First-principles data

Within PBEsol, SnMg4SiO8 (P3m1) (using the Mg4GeSiO8 cell parameters) is found to have a static permittivity of 9.2.

wurtzite BP was studied in PBE, where its static permittivity equals 9.2. In the lab, BP (F-43m) shows a static permittivity of 11.

PbSiC2 (P3m1) (biaxially strained by -0.5% in the (10-10) plane) was studied in PBE (remark: doubtful), where its static permittivity equals 15.2.

Within PBE+D3(BJ), CrO3 (Ama2) is found to have a static permittivity of 6.6.

Within LDA, rhombohedral AlLaO3 is found to have a static permittivity of 25.2. Experiment gives AlLaO3 (R-3c) a static permittivity of 23.7 (rhombohedral, polycrystal, orientational average, capacitance).

AlIn2P3 (P3m1) (+2% (11-20) biaxial strain, out-of-plane dimension fixed) was studied in PBE (remark: doubtful), where its static permittivity equals 13.9.

HfGe2SiO8 (Cmmm) was studied in PBEsol, where its static permittivity equals 28.0.

nordenskiöldine (CaB2SnO6) (at 3 gigapascals) was studied in PBEsol, where its static permittivity equals 9.1.

zinc blende ZnS (under uniaxial strain of -2.4% in the [110] direction, other dimensions fixed) was studied in PBE, where its static permittivity equals 9.1. Experiment gives unstrained ZnS (F-43m) a static permittivity of 8.9 (300 K, oscillator fit to infrared reflectivity).

rock salt MgSe (-0.75% axial strain in the [110] direction) was studied in r2SCAN, where its static permittivity equals 16.8.

Within PBE, ZnCdSSe (P3m1) (+2% (0001) biaxial strain, out-of-plane dimension fixed) (remark: doubtful) is found to have a static permittivity of 11.2.

fluorite-type PbF2 was studied in PBE, where its static permittivity equals 35.4. In experiments on it, the static permittivity is 29.3 (cubic).

Within r2SCAN, Al2GaScN4 (Pm) (biaxially strained by +3% in the (010) plane) is found to have a static permittivity of 10.5.

Within PBEsol, ZnCs4Cl6 (Im-3m) (at 4.5 gigapascals) is found to have a static permittivity of 5.4.

cubic AlP (+1.6% (110) biaxial strain, out-of-plane dimension fixed) was studied in PBE, where its static permittivity equals 10.6. When unstrained AlP (F-43m) is measured, the static permittivity is 9.8 (compilation).

Within PBEsol, Al3ScO6 (P-3m1) (-3% (0001) biaxial strain, out-of-plane dimension fixed) is found to have a static permittivity of 13.1.